Calculated properties

## cubic diamond (C), +1.2% biaxial strain in the (110) plane
PET-OMAD-S (machine-learned potential) results
average lattice thermal conductivity at room temperature: 1805 W m⁻¹ K⁻¹
isotopically pure lattice thermal conductivity κ$_{pure}$ at room temperature, averaged over x, y and z: 2429 W m⁻¹ K⁻¹
expt.: unstrained C (diamond, Fd-3m): thermal conductivity = 2000 W/(m K)

## α-Zr, +3% shear strain between [11-20] and [0001]
SCAN+rVV10 results
electronic DOS in a window of about ±0.2 eV centered on the Fermi energy: 0.938 states/eV per atom
mean Fermi velocity ⟨v$_F$⟩: 3.318 10⁵ m/s
strain energy E$_s$: 1.588 meV/atom
shear component of the stress tensor: 0.794 GPa

## Ti$_2$Ag (I4/mmm, tetragonal)
DFT (PBEsol) results
basal-plane ρ$_e$-ph at room temperature: 29.13 μΩ cm
phonon resistivity ρ$_{ph}$ parallel to c at room temperature: 19.71 μΩ cm
EPC constant λ: 0.355
mean free path of electrons at room temperature: 6.239 nm

## TaNbPt$_2$ (C2/m, monoclinic), +1.6% biaxial strain in the (001) plane
r2SCAN meta-GGA results
length of lattice vector a: 9.413 Å
b: 5.667 Å
length of lattice vector c: 6.833 Å
mass density: 16.68 g/cm³
nearest-neighbor distance averaged over all atoms: 2.820 Å
d$_{min}$(Pt–first shell): 2.816 Å

## VGeSb (I4mm), on the lattice of VGeAs
N12 results
electronic DOS in a window of about ±0.2 eV centered on the Fermi energy: 0.343 states/eV per atom
mean Fermi velocity ⟨v$_F$⟩: 3.177 10⁵ m/s

## stannite-type CuZn$_2$InS$_4$, +1.6% uniaxial strain along [110]
HSE06 hybrid DFT results
volume per atom: 20.9 Å³/atom

## Rb$_2$Li$_2$CaZnSe$_4$ (C222, orthorhombic)
MACE-MPA-0+D3(BJ) (machine-learned potential) results
K$_0$: 23 GPa

## Ga$_3$AlN$_4$ (R3m, rhombohedral)
HSE06 hybrid DFT results
calculated lowest direct bandgap: 3.478 eV
expt.: Ga3AlN4 (alloy, P63mc): band gap = 3.95 eV (film, 106 nm, 300 K, spectroscopic ellipsometry)

## Sc$_6$Al$_2$CN (Fm$\bar{3}$m, cubic)
DFT (PBEsol) results
lowest ω$_{opt}$(Γ) (< 0 if imaginary): 108.0 cm⁻¹
EPC constant λ: 0.105
mean free path of electrons at room temperature: 14.31 nm

## LiInSnTe$_3$Se (P1, triclinic)
PBE0-1/3 results
elastic-constant Debye temperature T$_D$: 163.5 K

## Ga$_2$SbSe$_4$ (I4/m, tetragonal)
PET-MAD-S 1.6 (machine-learned potential) results
formation energy from the elements: -0.44 eV atom⁻¹

## Ti$_4$MoWAl$_6$ (C2/m, monoclinic), +0.8% uniaxial strain along [010]
r2SCAN meta-GGA results
volume per atom: 15.7 Å³/atom

## Rb2SrOsO6 (Fm-3m)
HSE06 hybrid DFT results
calculated lowest direct bandgap: 2.209 eV

## SnTi2Te6 (C2/m)
HLE17 results
remark: doubtful
electronic DOS in a window of about ±0.2 eV centered on the Fermi energy: 0.458 states/eV per atom

## LaPdGe$_2$Sn (I4mm, tetragonal)
r2SCAN meta-GGA results
volume per atom: 22.1 Å³/atom

## Mg3CdO4 (R-3m)
M06-SX results
calculated lowest direct bandgap: 4.397 eV

## Ba4Hf3O10 (I4/mmm), +0.75% shear strain between [100] and [001]
DFT (PBEsol) results
remark: without LO-TO splitting
highest optical phonon frequency at Γ: 709 cm⁻¹

## Cd$_3$ZnSTe$_3$ (R3m, rhombohedral), +1.5% biaxial strain in the (11-20) plane
HSE06 hybrid DFT results
calculated lowest direct bandgap: 1.018 eV
strain energy E$_s$: 3.440 meV/atom
direction-averaged in-plane stress σ$_{ip}$ (positive for tension): 1.172 GPa

## Sc3NiAl5 (P-62m)
HSE06 hybrid DFT results
c$_{33}$: 167.7 GPa
c$_{44}$: 97.87 GPa
Poisson's ratio (Voigt–Reuss–Hill average): 0.193
longitudinal sound velocity v$_l$ (polycrystalline): 7.583 km/s
polycrystalline shear wave velocity: 4.678 km/s
elastic-constant Debye temperature T$_D$: 590.8 K

## Cu$_2$ZnSiSe$_2$Te$_2$ (Fmm2, orthorhombic)
HISS results
calculated E$_{gap}$: 1.36 eV

## PbMnF$_6$ (R$\bar{3}$, rhombohedral), on the lattice of PbReF6
BEEF-vdW results
calculated E$_{gap}$: 2.40 eV

## BeZnSTe (R3m), -0.8% uniaxial strain along [0001]
DFT-LDA results
volume per atom: 20.1 Å³/atom

## CuInAl$_3$GaO$_8$ (R3m, rhombohedral), -1% biaxial strain in the (0001) plane
HSE06 hybrid DFT results
remark: without LO-TO splitting
highest optical phonon frequency at Γ: 799 cm⁻¹

## Ta$_2$WSi$_2$ (P4/mbm, tetragonal)
r2SCAN meta-GGA results
resistivity ρ at 300 K: 40.3 μΩ cm

## Cs2LiAlCl6 (P-3m1)
DFT (PBEsol) results
c$_{13}$: 2.38 GPa
c$_{33}$: 40.60 GPa
c$_{44}$: 3.50 GPa
Poisson's ratio (Voigt–Reuss–Hill average): 0.276
longitudinal sound velocity v$_l$ (polycrystalline): 2.730 km/s
polycrystalline shear wave velocity: 1.518 km/s

## VRh (Cmmm, orthorhombic)
DFT-LDA results
formation energy from the elements: -0.41 eV atom⁻¹

## W2Se3Te (P3m1), -3% biaxial strain in the (0001) plane
evGW0@r²SCAN results
calculated E$_{gap}$: 1.40 eV

## YTaO$_4$ (Cmc2$_1$, orthorhombic)
HSE06 hybrid DFT results
formation energy from the elements: -3.33 eV atom⁻¹
expt.: YTaO4 (M' monoclinic, P2/c): formation enthalpy = -2067 kJ/mol, or -3.571 eV/atom (powder, 298 K, oxide melt solution calorimetry with literature oxide enthalpies)

## HfTiAu$_2$ (P4mm, tetragonal)
r²SCAN+D3(BJ)-ATM results
electronic DOS in a window of about ±0.2 eV centered on the Fermi energy: 0.486 states/eV per atom
mean Fermi velocity ⟨v$_F$⟩: 4.624 10⁵ m/s

## La$_2$SbTe (R3m, rhombohedral)
vdW-DF-cx results
electronic DOS in a window of about ±0.2 eV centered on the Fermi energy: 0.718 states/eV per atom
mean Fermi velocity ⟨v$_F$⟩: 3.014 10⁵ m/s

## MgHg$_2$ZnTe$_4$ (R3m, rhombohedral)
PET-OMAD-S (machine-learned potential) results
VRH shear modulus G: 12.13 GPa
Hill Young's modulus E$_H$: 33.11 GPa
c$_{11}$: 60.92 GPa
c$_{12}$: 33.48 GPa
c$_{13}$: 27.41 GPa
c$_{33}$: 68.05 GPa

## NaAg$_2$TlCl$_6$ (R3, rhombohedral)
r2SCAN meta-GGA results
volume per atom: 25.0 Å³/atom